First-principles data

Within DFT (r2SCAN), In2Ba3Ge3 (space group Cmcm) is found to have an average Bader volume of Ba of 30.4 Å^3, an average Bader volume of In of 27.0 Å^3 and an average Bader volume of Ge of 34.4 Å^3.

Within DFT (r2SCAN), ZnPtY (space group P-62m) is found to have a ρλ product along the least favorable axis of 20.3 ×10⁻¹⁶ Ω m².

Within DFT (r2SCAN), K2B12F12·2H2O (space group P21/c) is found to have an electron effective mass m* of 0.76 m0.

Within DFT (r2SCAN), Ga2Ir3Mg2 (space group R-3m) is found to have a bare intraband plasma frequency ħω_p of 4.70 eV, a minimum principal-axis bare plasma energy ħω_p,min of 3.86 eV, an energy of the lowest plasmon mode of 17.42 eV, a −ε′/ε″ (633 nm) of 0.49, a solar absorptance αs (opaque) of 36 % and a visible light transmittance of a 10 nm film of 28 %.

Within DFT (r2SCAN), Ga5AgRu4 (space group P4/mmm) is found to have a DOS at EF of 0.63 per eV per atom.

AcMg2Au (space group Cmcm) was studied in DFT (r2SCAN), where its Ac 6d orbital occupancy per atom equals 2.9, its occupied Ac 6d band center relative to the Fermi level equals -1.99 eV, its Ac 5f orbital occupancy per atom equals 0.5, its occupied Ac 5f band center relative to the Fermi level equals -2.05 eV, its Au 5d orbital occupancy per atom equals 9.6 and its occupied Au 5d band center relative to the Fermi level equals -5.19 eV.

Within r2SCAN+rVV10, Ag2BiCl6 (space group P42/mnm) is found to have a net magnetization of 0.11 μ_B/atom.

Within r2SCAN+U shifted to the HSE06 gap, Mn3Zn2O8 (space group C2/m) is found to have a long-wavelength refractive index of 2.36, an optical permittivity ε_opt of 5.57, a refractive index at a wavelength of 589 nm of 2.48, an optical birefringence (λ → ∞) of 0.150, a refractive-index anisotropy at 589 nm of 0.176 and a constringence of 14.

Within DFT (r2SCAN), Nb2Fe3Ru (space group P63/mmc) is found to have a formation energy of -0.08 eV per atom.

Within DFT (r2SCAN), CoLu2B6 (space group Pbam) is found to have a volume per atom of 9.8 Å3/atom. As measured, it has a volume of 9.87 Å³/atom (diffraction).

Within DFT (r2SCAN), Zn6LaSr2 (space group P6/mmm) is found to have a volume per atom of 24.2 Å3/atom.

Within hybrid DFT (HSE06), MnBi2F12 (space group P1) is found to have a computed electronic band gap of 2.89 eV.